First-principles data

| crystal | space group | case | theory | remark | volume [Å³/atom] | experiment |
|---|---|---|---|---|---|---|
| AuSnBi | F-43m | - | rSCAN | - | 27 | - |
| Hf6NiGe2 | P-62m | -1% uniaxial strain along [0001] | HSE06 | - | 19 | - |
| LaMn2O6 | #162 | - | BEEF-vdW | - | 13 | - |
| Ba2MgMoO6 | #225 | - | PBEsol | - | 13 | - |
| Cs2PbF2Cl2 | I4/mmm | - | r2SCAN+rVV10+SOC | - | 29 | - |
| ordered CuIn0.5Ga0.5Te2 | #82 | under biaxial strain of +1.5% in the (110) plane | MACE-MPA-0 (machine-learned potential) | - | 30 | - |
| Zr3Cu2 | #139 | - | LDA | - | 17 | - |
| seleninyl difluoride | #11 | - | PBEsol+D3 | doubtful: it relaxed to a cell whose proportions differ from the given one's by over 8% | 14 | SeOF2 (Pca21): volume = 16.44 Å³/atom (diffraction) |
| ordered ScSb0.2As0.8 | #71 | - | r2SCAN+rVV10 | - | 21 | - |
| Cu2HgZrSe2Te2 | #42 | - | r²SCAN | - | 27 | - |
| VMoSi2 | #25 | - | PET-MAD-S 1.6 (machine-learned potential) | doubtful: it relaxed to a cell whose proportions differ from the given one's by over 8% | 14 | - |
| CdGaAlSSe3 | #1 | - | r²SCAN | - | 25 | - |
| Zr2Zn3Ge | Pmm2 | - | HSE12s | - | 17 | - |
| ordered BeZn0.5Cd0.5Se2 | #82 | - | PBEsol | - | 21 | - |
| Sc2SbBi | #194 | under 2 GPa | PBEsol | - | 25 | - |
| hexagonal BaBr2 | P-62m | - | TM | - | 33 | BaBr2 (Pnma): volume = 33.90 Å³/atom (diffraction) |
| CsAgCdO2 | #12 | - | CAM-B3LYP | - | 21 | - |
| MgCd2Se2Te | #44 | - | PET-OMAD-S (machine-learned potential) | - | 30 | - |
| LaCu2GeSi | #107 | - | vdW-DF3-opt2 | - | 17 | - |
| ordered ZnS0.25Se0.75 | #156 | - | HSE06 | - | 22 | - |
| Ca2VI6 | #162 | - | HSE06+D3 | - | 39 | - |
| TiPtHg | #129 | - | r2SCAN+SOC | - | 18 | - |
| Cd2AsBr | #122 | - | PBEsol | - | 30 | - |
| ordered BaZn2Al0.5Ga0.5Sn | #38 | - | PET-OMat-S (machine-learned potential) | - | 25 | - |